Calculated properties

At the rVV10 level, Bi(Sn) in Sn2ZrF8 (No. 12) (site fraction 1/6) (remark: doubtful: differences from other cells or methods may come from unequal k-meshes, smearings or other settings) shows a largest atomic spin magnetic moment of 0.226 μB.
According to OFR2, a neutral Se vacancy (site 3 of 3) in W2SSe3 (Imm2) (24-atom cell, from the pure elements) (remark: doubtful: it includes the strain energy of another functional's geometry) has a formation enthalpy of 2.96 eV.
According to rev-vdW-DF2, Sc2PdAg (No. 225) has a mean density of states in a window of roughly ±0.2 eV centred on EF of 0.806 states/eV per atom and an average Fermi velocity of 4.676 10⁵ m/s.
At the LDA level, Ba4Ag2Ga (R-3m) shows a mean density of states in a window of roughly ±0.4 eV centred on EF of 0.778 states/eV per atom.
At the vdW-DF-cx level, the (001) surface of LiYF4 (No. 88) (13.3 Å thick film) shows an electron affinity of 1.41 eV.
At the mBEEF level, Al2Te2Se (No. 109) shows a hole effective mass (harmonic mean over directions) of 0.433 mₑ.
According to PBEsol, W(Ta) in LaLu2TaO7 (No. 63) (site fraction 1/4) has a ΔE_sub of 3.42 eV.
At the r2SCAN+rVV10 level, CuSiO3 (No. 51) (remark: not the ground state) shows an a of 8.563 Å, a unit-cell parameter b of 2.831 Å and a lattice parameter c of 4.621 Å. Measurements on it find a = 8.774, b = 2.833, c = 4.636 Å (orthorhombic, CuGeO3 type, powder, standard setting, X-ray diffraction, on the paper's own axes).
According to r2SCAN, Mn2Ni12InGa (No. 139) has a density of 8.970 g cm⁻³, a nearest-neighbor distance averaged over all atoms of 2.504 Å, an a of 5.104 Å, a lattice parameter c of 14.20 Å, an average distance d_avg from Ga to the 12 nearest atoms of 2.534 Å and an average distance d_avg from In to the 12 nearest atoms of 2.580 Å.
At the PBEsol level, Y2Cu2In (No. 12) shows an average volume per atom of 20.6 Å3/atom.
At the r2SCAN level, the (10-10) surface of Hf6GaSb2 (No. 189) (19.4 Å thick film) shows a nearest-neighbor distance averaged over all atoms of 2.815 Å, a film thickness measured between the outermost atomic centers of 17.66 Å and a shortest interatomic distance of 2.666 Å.
At the r2SCAN level, the (100) surface of Cd5STe4 (Imm2) (4.5 Å film) shows an electron affinity of 3.33 eV.
According to AM05, YCuSe2 (No. 156) has a calculated bandgap energy of 1.20 eV.
At the r2SCAN level, NbRu3 (P63/mmc) shows an a of 5.548 Å, a lattice parameter c of 4.358 Å, a density of 11.32 g cm⁻³, a nearest-neighbor distance averaged over all atoms of 2.702 Å and a shortest interatomic distance of 2.699 Å.
According to r2SCAN, Ga(Ni) in MnPdNiAu (No. 119) (site fraction 1/8) (remark: doubtful) has a mean density of states in a window of roughly ±0.4 eV centred on EF of 0.569 states/eV per atom, a spin polarisation in the vicinity of the Fermi level of -6.23 % and a largest atomic spin magnetic moment of 4.173 μB.
According to LDA, V(Ni) (q = 0) (6-fold site) in FeNi3P2 (No. 15) (24-atom supercell) has a mean density of states in a window of roughly ±0.4 eV centred on EF of 0.504 states/eV per atom.
According to PBEsol, V(S) (q = 0) (site 2 of 3) in a sheet of Bi5SbS3Te6 (30-atom cell, chemical potentials of the pure elements) has a formation enthalpy of 1.48 eV.
At the r2SCAN level, the (100) surface of PdIn (No. 12) (17.7 Å thick film) shows a vacuum work function of 4.23 eV.
According to optB88-vdW, Pb(Hf) in Hf2GaN (No. 166) (site fraction 1/14) (remark: doubtful: it includes the strain energy of another functional's geometry) has a ΔE_sub of 3.56 eV.
According to r2SCAN, the (10-10) surface of Hf3Zr3AuSb2 (P-62m) (6.7 Å film) has a vacuum work function of 3.99 eV.
According to r2SCAN+SOC, the (10-11) surface of WRh3 (No. 194) (15.9 Å thick film) (remark: doubtful: it includes the strain energy of another functional's geometry) has a γ_surf of 3.06 J m-2.
At the r2SCAN level, the (010) surface of Sr3NiAu (No. 12) (8.2 Å thick film) shows a vacuum work function of 2.49 eV.
At the r2SCAN+rVV10 level, In4Hf3O12 (No. 1) shows a median optical transition energy of 9.008 eV.
According to HSE06, ZrV6Mn2 (No. 12) has a calculated bandgap energy of 0.00 eV.